{"formula": "BClHf", "sg": "P-3m1", "xc": "r²SCAN+rVV10", "average volume per atom [Å3/atom]": 15.1}
{"formula": "Cs2O7SrTa2", "sg": "C2/c", "xc": "r2SCAN meta-GGA", "average volume per atom [Å3/atom]": 19.2}
{"formula": "CNTl", "sg": "R3m", "xc": "r2SCAN meta-GGA", "average volume per atom [Å3/atom]": 20.3}
{"formula": "BeHf2Si", "sg": "Amm2", "xc": "r2SCAN meta-GGA", "average volume per atom [Å3/atom]": 16.2}
{"formula": "Ga2I8Mg", "sg": "C2/m", "xc": "r²SCAN+rVV10", "average volume per atom [Å3/atom]": 39.2}
{"formula": "H6LiRuZr", "sg": "F-43m", "xc": "r2SCAN meta-GGA", "average volume per atom [Å3/atom]": 7.9}
{"formula": "Cs3Cu3P2", "sg": "R-3m", "xc": "r²SCAN+rVV10", "average volume per atom [Å3/atom]": 27.9}
{"formula": "antimony sulfochloride", "sg": "P21/m", "xc": "r²SCAN+D4", "average volume per atom [Å3/atom]": 28.4}
{"formula": "B4As2Cl4", "sg": "Fdd2", "xc": "r²SCAN+rVV10", "average volume per atom [Å3/atom]": 22.6}
{"formula": "calcium titanium trioxide", "sg": "R-3", "xc": "DFT (PBEsol)", "average volume per atom [Å3/atom]": 11.9, "observed": "CaTiO3 (Pnma): volume = 11.17 Å³/atom (298 K, diffraction)"}
{"formula": "Mg3Pd2AuH3", "sg": "Pmmm", "xc": "r2SCAN meta-GGA", "average volume per atom [Å3/atom]": 12.2}
{"formula": "Cl6Cs2InK", "sg": "C2/m", "xc": "r2SCAN meta-GGA", "average volume per atom [Å3/atom]": 33.0}
{"formula": "MgNiSb", "sg": "Pnma", "xc": "DFT (PBEsol)", "average volume per atom [Å3/atom]": 18.1}
{"formula": "B2LiNa5P4", "sg": "P-1", "xc": "r²SCAN+rVV10", "average volume per atom [Å3/atom]": 21.4}
{"formula": "Br17Li10Sc3Te", "sg": "P1", "xc": "r2SCAN meta-GGA", "average volume per atom [Å3/atom]": 24.9}
{"formula": "AuPSi", "sg": "P63mc", "xc": "HSE06 hybrid DFT", "average volume per atom [Å3/atom]": 20.4}